Task: estimate the DFT-PBE result for HfTi$_3$O$_8$ (C2/m) (under biaxial strain of +3.6% in the (001) plane).
Answer: cell length a 9.724 Å, b lattice parameter 6.311 Å, c-axis length 4.514 Å, density ρ 5.396 g/cc, ⟨d$_{NN}$⟩ 2.010 Å and smallest first-neighbour distance of titanium 1.989 Å

Q: What does PET-OMat-S (machine-learned potential) give for KNaFeF$_4$ (I4mm)?
A: The volume is 15.6 Å³ per atom.

Q: What does DFT-PBE give for a sheet of AsSbSeTe2?
A: The ΔE$_f$ is -0.11 eV per atom.

Q: What does DFT-PBE give for VMoN$_2$ (P4/mmm)?
A: The density ρ is 7.575 g/cc, the ⟨d$_{NN}$⟩ is 2.120 Å, the cell length a is 3.007 Å, the c-axis length is 4.240 Å and the average V-site bond length (6 nearest neighbors) is 2.124 Å.

Q: What does DFT (LDA) give for Si$_2$GeSn (P3m1)?
A: The N(E) within ~0.2 eV of E$_F$ is 0.119 states/eV per atom.

Q: What does r2SCAN+rVV10 give for LaTaO$_4$ (P2/c) (+0.5% uniaxial strain parallel to [001])?
A: The m$_h$* (harmonic average over directions) is 1.907 m₀, the strain energy is 0.197 meV/atom and the uniaxial tensile stress (negative in compression) is 0.940 GPa.

Task: estimate the DFT-PBE result for Ru (Im-3m).
Answer: N(E) within ~0.2 eV of E$_F$ 1.861 states/eV per atom and mean carrier speed at the Fermi energy 3.870 10⁵ m/s

Task: estimate the r2SCAN+D3(BJ) result for ordered InTe$_{0.25}$Se$_{0.25}$S$_{0.5}$ (P3m1).
Answer: ΔE$_f$ -0.63 eV per atom

Q: What does PBE+D3(BJ) give for InGaS$_2$ (P-6m2) (remark: without LO-TO splitting)?
A: The maximum zone-center phonon frequency (no LO-TO splitting) is 332 cm^-1.

Q: What does r2SCAN+D3(BJ) give for LiOH (P4/nmm) (under biaxial strain of +2% in the (001) plane) (remark: doubtful: two programs disagree under rev-vdW-DF2)?
A: The volume is 8.3 Å³ per atom.
In experiments on unstrained LiOH (P4/nmm), the volume is 9.08 Å³/atom (diffraction).

Q: What does GFN1-xTB (tight binding) give for Pb$_4$SnSe$_5$ (I4/mmm) ([100], [001] shear strain component = +1.5%)?
A: The strain energy is 0.281 meV/atom and the τ$_{shear}$ is 0.226 GPa.

Task: estimate the DFT-PBEsol result for Sc$_3$Al$_2$N$_5$ (C2/m) (under biaxial strain of -3% in the (100) plane).
Answer: longest center-to-vertex distance in the Al coordination polyhedron 2.148 Å and (100) out-of-plane strain 1.673 %